When RuCoNi2Si8 (Cmmm) (+0.75% biaxial strain in the (001) plane) is calculated with LDA (VWN), the DOS within ~0.4 eV of EF is 0.285 states/eV per atom.
When NiAs-type BaO (No. 194) (-1% biaxial strain in the (0001) plane) is calculated with DFT (PBE), the lattice parameter a is 3.774 angstrom, the cell length c is 6.666 angstrom, the density is 6.194 g/cm^3, the mean NN distance is 2.743 angstrom, the d_min(Ba–first shell) is 2.743 angstrom and the longest Ba bond length in the first coordination shell is 2.743 angstrom. In experiments on unstrained BaO (halite, Fm-3m), the density is 6.09 g/cm³ (calculated from molar volume).
We ran DFT (PBEsol) on Al2LiRh (No. 225) (-1% biaxial strain in the (001) plane) and found that its frequency of the lowest Γ-point optical mode (negative values denote imaginary frequencies) is 214.9 1/cm.
We ran DFT (PBE) on CdTe3Zn2 (No. 156) (remark: doubtful) and found that its orientationally averaged electronic relative permittivity εr,∞ is 9.174 and its long-wavelength index of refraction (isotropic average) is 3.029.
When GeNi3Si3V (No. 6) is calculated with DFT-LDA, the cell volume per atom is 12.2 A^3/atom.
We ran r2SCAN meta-GGA on La2O5V (No. 87) and found that its net magnetic moment μ is 0.00 μB/atom.
We ran MACE-MPA-0 (machine-learned potential) on GeHfO3 (No. 38) and found that its cell volume per atom is 14.2 A^3/atom.
We ran DFT-LDA on Ba2HgO4Zn (No. 3) (+1.5% biaxial strain in the (100) plane) and found that its computed VBM–CBM gap is 1.52 eV.
We ran DFT-LDA on cubic GeS (No. 225) and found that its modulus of rigidity (Hill average) is 57.82 GPa, its Young's modulus E in the Hill approximation is 139.1 GPa, its elastic constant C11 is 216.2 GPa, its elastic constant C12 is 8.75 GPa, its elastic constant C44 is 38.27 GPa and its νH is 0.203.
When MgN2Sn (No. 156) is calculated with DFT (PBEsol), the density is 5.032 g/cm^3, the mean NN distance is 2.051 angstrom, the lattice parameter a is 3.426 angstrom, the cell length c is 5.553 angstrom and the mean distance between the Sn site and its first-shell neighbors is 1.999 angstrom.
We ran r²SCAN+rVV10 on OSb (No. 221) and found that its bulk modulus is 121 GPa.
When AlAs4B3 (No. 25) (at 1.5 GPa) is calculated with PBE+D3(BJ) (remark: without LO-TO splitting), the maximum zone-center phonon frequency (no LO-TO splitting) is 905 1/cm.
We ran PET-OMat-S (machine-learned potential) on FeCo2 (P-6m2) (+1.2% biaxial strain in the (0001) plane) and found that its strain energy is 1.884 meV atom⁻¹ and its mean biaxial stress (tension positive) is 0.847 GPa.
When CNNbTi (No. 8) (+0.75% biaxial strain in the (001) plane) is calculated with r2SCAN meta-GGA, the longest Ti bond length in the first coordination shell is 2.219 angstrom and the strain perpendicular to the (001) plane is -0.481 %.
We ran DFT (PBEsol) on a 2D slab of SeTeZr (-2% biaxial strain in its plane) and found that its DOS within ~0.2 eV of EF is 0.298 states/eV per atom.
When Ge2Ni3PdSi2 (No. 6) (-3% uniaxial strain along [100]) is calculated with PET-OMat-S (machine-learned potential), the cell volume per atom is 13.6 A^3/atom.
When InB7N8 (Cm) is calculated with PET-OMAD-S+D3(BJ) (machine-learned potential), the ΔEf is -0.94 eV per atom.
We ran EAM (force field) on Al2CoPt (No. 156) (remark: doubtful: it relaxed to a cell whose proportions differ from the given one's by over 8%) and found that its cell volume per atom is 14.7 A^3/atom.
When body-centered cubic Mg is calculated with AM05, the DOS within ~0.2 eV of EF is 0.410 states/eV per atom, the mean Fermi velocity ⟨vF⟩ is 11.63 10⁵ m/s, the elastic constant C11 is 34.75 GPa, the elastic constant C12 is 36.30 GPa and the elastic constant C44 is 37.54 GPa.
When AgCu3Ni2Sn2 (No. 25) is calculated with r2SCAN meta-GGA, the ΔEf is 0.05 eV per atom.
When Ba2CuHgO4 (No. 123) (-1.5% biaxial strain in the (001) plane) is calculated with DFT-LDA, the frequency of the lowest Γ-point optical mode (negative values denote imaginary frequencies) is 64.07 1/cm.
We ran PET-OMAD-S (machine-learned potential) on MoSSeTi (No. 156) and found that its cell volume per atom is 15.0 A^3/atom.
We ran DFT (PBE) on CoNiSi4 (No. 166) and found that its cell volume per atom is 13.0 A^3/atom.
We ran MACE-MPA-0+D3(BJ) (machine-learned potential) on Bi2Te2S (R3m) and found that its cell volume per atom is 30.8 A^3/atom. Measurements on Bi2Te2S (R-3m) find a volume of 32.29 Å³/atom (diffraction).